At the r²SCAN+rVV10 level, CsTbMnS3 [#63] shows a bulk modulus K of 32 GPa.
At the r2SCAN meta-GGA level, the hydrogen interstitial in Ta3CrC4 [#166] (remark: in a cell of 24 atoms) shows a binding energy of a single interstitial H atom of -1.26 eV and a volume occupied by a single inserted H atom of 3.3 Å^3.
At the DFT (PBEsol) level, AlTa3N4 [#194] shows a net spin moment of 0.0 μ_B/atom.
According to r2SCAN meta-GGA, CaZr2N3 [#164] has a surface energy for the energetically favored orientation and termination of 1.27 J/m2 and a WF of the most easily formed facet in its most stable termination of 1.92 eV.
According to r2SCAN meta-GGA, Ti15Ga5Sn4 [#63] has a ρ_calc of 6.07 g/cc and an energy relative to competing phases of 30 meV/atom.
According to r²SCAN+rVV10, LaAlTeO6 [#163] has an electron DOS mass of 0.71 m₀, a density of states effective mass of holes mdh of 12.39 m₀, a minimum energy separation to the next conduction band for states near the CBM of 0.21 eV, a smallest principal value of the conduction-band effective mass tensor of 0.62 m₀, a heaviest principal electron mass of 1.12 m₀ and an energy separation between the CBM and the opposite-spin conduction band edge of 0.00 eV.
According to r2SCAN meta-GGA, ZrTaSi3S [#63] has a ρ_calc of 6.73 g/cc, an energy relative to competing phases of 108 meV/atom, an atomisation energy per atom of 5.90 eV per atom and a DOS at EF of 0.25 per eV per atom.
According to r²SCAN+rVV10, LaBi2O4I [#123] has a shear modulus of elasticity of 39 GPa and a Young's modulus (Y) of 98 GPa.
At the derived from HSE06, and from the study of a defect (r²SCAN, against HSE06's band edges) level, the hydrogen interstitial in orthorhombic Sc2W3O12 shows an E_form(H⁺) at the H donor level of 2.06 eV.
According to r2SCAN meta-GGA, NaLa2Zr2Ta3S10 [#8] has an enthalpy of formation of -1.7 eV per atom.
At the DD-RSH-CAM with spin-orbit coupling level, SrPbIn2Ge8N14 [#81] shows a calculated band gap of 3.0 eV.
At the r²SCAN+U level, Cs9K3Fe2W4O24 [#164] shows a bulk modulus K of 24 GPa.
According to HSE06 hybrid DFT, Cu2WO4 [#60] has a calculated band gap of 3.0 eV. In experiments on Cu2WO4 (P1), the band gap is 1.97 eV (powder, diffuse reflectance).
According to r2SCAN meta-GGA, Pd3Au2Hg2Cd4 [I4/mmm] has an atomic volume of 18 Å^3/atom.
According to r2SCAN meta-GGA, Ti4SnO10 [#2] has a net spin moment of 0.0 μ_B/atom.
At the optB86b-vdW level, 2H-MoTe2 shows an enthalpy of formation of -0.3 eV per atom. In the lab, MoTe2 (P21/m) shows a formation enthalpy of -84 kJ/mol (powder, 298.15 K, quoted from O'Hare and Hope).